formula  symmetry  case  method  remark  result  experiment
AgAsSe  P-3m1, trigonal  -  PBEsol  -  polarization-averaged intraband plasma energy 2.731 eV; ab-plane unscreened plasma frequency 3.056 eV; c-axis Drude plasma frequency 1.921 eV; orientation-averaged ρλ product 27.54 10⁻¹⁶ Ω m²; in-plane ρλ product 23.38 10⁻¹⁶ Ω m²; (ρλ)_c 42.74 10⁻¹⁶ Ω m²  -
Sc-Hf-Cu compound ScHf2Cu3  P4/mmm, tetragonal  -  r²SCAN  -  mean atomic volume 16.8 Å3/atom  -
lead cadmium telluride PbCd5Te6  R3, rhombohedral  -  AM05  -  formation energy -0.35 eV per atom  -
Rh-Pt-Cu-Al compound Rh2PtCuAl4  R-3m, rhombohedral  -  HISS  -  elastic modulus C33 353.3 GPa; elastic modulus C44 64.88 GPa; ν (Hill average) 0.320; longitudinal wave velocity of the polycrystalline aggregate 5.834 km s⁻¹; shear sound speed (polycrystalline) 3.001 km s⁻¹; Debye temperature from elastic constants 422.6 K  -
ZnGa2SiP4  I-42m  -  rev-vdW-DF2  -  mean atomic volume 19.8 Å3/atom  -
MgZn4Se4Te  Cm  -  PBEsol  -  m_e* 0.11 m₀  -
nickel sulfide Ni3S2  R32, rhombohedral  -  rSCAN  doubtful: it includes the strain energy of another functional's geometry  formation energy -0.46 eV per atom  formation enthalpy -51.6 kcal/mol, or -0.448 eV/atom (298 K)
calcium manganese oxide CaMn3O6  R3, rhombohedral  -  HSE06  -  mean atomic volume 10.8 Å3/atom  CaMn3O6 (P21/c): volume 10.85 Å³/atom (diffraction)
nickel germanide NiGe  P4/nmm, tetragonal  (110) biaxial strain, ε = -4.5%  HSE06  -  lowest optical phonon frequency at Γ (imaginary shown as negative) 104.2 cm⁻¹  -
Sr-Ag-Au compound SrAg2Au  R3m, rhombohedral  -  vdW-DF-cx  -  formation energy -0.32 eV per atom  -
Ir-Rh compound Ir2Rh  Immm, orthorhombic  -  r²SCAN+SOC  -  mean density of states in a window of roughly ±0.2 eV centred on E_F 0.943 states/eV per atom; average v_F 5.271 10⁵ m/s  -
infinite-layer SrCuO2  P4/mmm  -  PBEsol  -  mean density of states in a window of roughly ±0.2 eV centred on E_F 0.178 states/eV per atom; average v_F 6.761 10⁵ m/s  -
RbCdIrBr4Cl2  C2  -  MACE-MPA-0+D3(BJ) (machine-learned potential)  -  isotropic shear modulus μ (Hill approximation) 5.82 GPa; Hill-averaged Young's modulus 15.11 GPa; maximum zone-centre vibrational frequency of the computational cell 305.7 cm⁻¹; excess enthalpy over a mechanical mixture of P312 RbCdIrCl6 and P312 RbCdIrBr6 -1.578 meV atom⁻¹; ν (Hill average) 0.299; longitudinal wave velocity of the polycrystalline aggregate 2.135 km s⁻¹  -
S3Te4Zn7  Imm2, orthorhombic  -  HSE06  -  lattice parameter a 4.131 angstrom; b-axis length 29.14 angstrom; unit cell dimension c 5.780 angstrom; ρ_calc 5.081 g cm⁻³; mean nearest-neighbour (NN) spacing 2.469 angstrom; minimum first-shell distance around S 2.352 angstrom  -
Al2In3P4Sb  Imm2, orthorhombic  +1.6% axial strain along [100] at fixed cross-section  HSE06  without LO-TO splitting  maximum zone-center phonon frequency (no LO-TO splitting) 408 cm⁻¹  -
barium tantalum oxide BaTa2O6  P4/mmm, tetragonal  constrained to the SrTa2O6 lattice  PBEsol  without LO-TO splitting  maximum zone-center phonon frequency (no LO-TO splitting) 936 cm⁻¹  -